Q: What does DD-r2SCANH give for orthorhombic Al2O8PTa (space group Cmmm, #65) (P = 6 GPa)?
A: The calculated smallest direct gap is 4.077 eV.

Task: estimate the HISS result for rhombohedral magnesium fluorotitanate (space group R-3, #148).
Answer: calculated smallest direct gap 8.038 eV, Poisson's ratio (Hill average) 0.148, longitudinal speed of sound in a polycrystal 5.938 km/s, transverse speed of sound in a polycrystal 3.816 km/s and elastic Debye temperature 516.4 K

Task: estimate the QSGW result for tetragonal O6PbSn2Zr (space group P4mm, #99).
Answer: calculated smallest direct gap 4.192 eV

Task: estimate the evGW0@r2SCAN result for rhombohedral Ge2Si7Sn5 (space group R3m, #160) (P = 3 GPa).
Answer: calculated smallest direct gap 0.588 eV

As measured, CdTiO3 (R-3) has a band gap of 4.0 eV (film, 151.04 nm, UV-Vis transmission).
Q: What does r2SCAN give for ilmenite cadmium metatitanate?
A: The calculated smallest direct gap is 3.568 eV.

Q: What does DD-PBE0 give for hexagonal CCsFO3Sr (space group P-6m2, #187) (-2% biaxial strain parallel to (11-20))?
A: The calculated smallest direct gap is 8.194 eV.

Q: What does HSE06+D3 give for monoclinic Br3CF3Ge (space group C2/m, #12) (P = 3 GPa)?
A: The calculated smallest direct gap is 4.658 eV and the hole mass (harmonic mean over directions) is 1.559 m_e.

Task: estimate the HSE06 result for trigonal H2SSr2 (space group P-3m1, #164) ([1-100], [0001] shear strain component = +6.75%).
Answer: calculated smallest direct gap 4.015 eV, median energy of the optical transitions 7.875 eV, energy relative to the unstrained cell 9.928 meV/atom and shear stress 2.240 GPa

Q: What does DD-r2SCANH give for Zn2LaBiO6 (space group R-3) (+5.4% shear strain between [11-20] and [1-100])?
A: The calculated smallest direct gap is 4.118 eV.

In the lab, unstrained CdGeP2 (chalcopyrite, I-42d) shows a band gap of 1.72 eV (298 K, direct).
Q: What does HSE06 give for chalcopyrite cadmium germanium diphosphide (space group I-42d, #122) (under biaxial strain of +2.4% in the (110) plane, other dimensions fixed)?
A: The calculated smallest direct gap is 1.400 eV, the median energy of the optical transitions is 4.603 eV, the energy relative to the unstrained cell is 13.20 meV/atom and the mean in-plane stress, positive in tension is 3.821 GPa.

Q: What does TM give for monoclinic O8PtTe2 (space group C2/m, #12)?
A: The calculated smallest direct gap is 1.597 eV.

Task: estimate the HSE06+D3(BJ) result for CdSbI (space group P21/m).
Answer: calculated smallest direct gap 0.602 eV